{"compound": "Mo₂Ni₃Ag₃", "space_group": "Pm", "system": "+4.5% shear deformation between [010] and [100]", "method": "DFT-PBE", "density of states within about 0.2 eV of the Fermi energy [states/eV per atom]": 0.844, "E_strained − E_unstrained [meV per atom]": 4.634, "shear stress τ [GPa]": 2.194}
{"compound": "Cu2SeSO8", "space_group": "Amm2", "system": "-3% biaxial strain in the (001) plane", "method": "PET-OMat-S+D3(BJ) (machine-learned potential)", "average volume per atom [Å³ per atom]": 11.2}
{"compound": "Co₂AgCu", "space_group": "R3m", "system": "ε_biax = -1% in the (0001) plane", "method": "DFT-PBEsol", "ε⊥ (normal to the (0001) plane) [%]": 0.699}
{"compound": "CaB₆ (calcium boride)", "space_group": "Pm3̄m", "system": "under uniaxial strain of -1.5% in the [001] direction", "observed": "unstrained CaB6 (Pm-3m): volume 10.17 Å³/atom (diffraction)", "method": "DFT (LDA)", "average volume per atom [Å³ per atom]": 9.6}
{"compound": "β-trisilicon tetranitride", "observed": "formation enthalpy -828 kJ/mol (powder, 298.15 K, fluorine combustion calorimetry)", "method": "DFT-PBE", "remark": "doubtful", "ΔHf [eV per atom]": -1.09}
{"compound": "MoVS2Se2", "space_group": "P-6m2", "method": "PBE+D3(BJ)", "magnetic moment per atom [μ_B/atom]": 0.14}
{"compound": "ordered Ta₀.₂Nb₀.₈N", "space_group": "R3̄m", "system": "external pressure of 8 GPa", "method": "DFT (r2SCAN)", "density of states within about 0.2 eV of the Fermi energy [states/eV per atom]": 0.427}
{"compound": "LiInIr₄O₈", "space_group": "F4̄3m", "method": "DFT-PBE", "ΔHf [eV per atom]": -0.74}
{"compound": "OsTeSe", "space_group": "Pmn2₁", "method": "WC", "remark": "doubtful", "harmonic average of the effective mass of holes over crystal directions [mₑ]": 0.648}
{"compound": "h-scandium(III) nitride", "space_group": "P6₃/mmc", "system": "wurtzite starting geometry", "method": "DFT-PBE", "Voigt–Reuss–Hill shear modulus [GPa]": 69.80, "Young's modulus E in the Hill approximation [GPa]": 182.9, "total energy with respect to the NaCl-type structure [meV per atom]": 101.5, "νH": 0.310, "isotropic aggregate VP [km s⁻¹]": 8.395}
{"compound": "tetragonal lanthanum orthovanadate", "method": "DFT (LDA)", "effective mass of electrons [mₑ]": 1.05}
{"compound": "Ga₂AlNP₂", "space_group": "Imm2", "system": "external pressure of 20 GPa", "method": "HSE06@PBE", "computed smallest valence-to-conduction band gap at the same k-point [eV]": 1.390}
{"compound": "TiN (titanium(III) nitride)", "space_group": "P6̄m2", "system": "lattice fixed to that of WN", "method": "DFT-PBEsol", "magnetic moment per atom [μ_B/atom]": 0.32}
{"compound": "CaCo₃VO₈", "space_group": "R3̄m", "method": "PBE+U", "magnetic moment per atom [μ_B/atom]": 0.00}
{"compound": "ReAu₂Cl₆", "space_group": "R3̄", "method": "DFT (LDA)", "remark": "not the ground state; doubtful", "elastic tensor component C44 [GPa]": 8.88, "νH": 0.430}
{"compound": "β-cupric pyrophosphate", "method": "PBE+U+D3(BJ)", "remark": "not the ground state", "computed band gap [eV]": 1.67}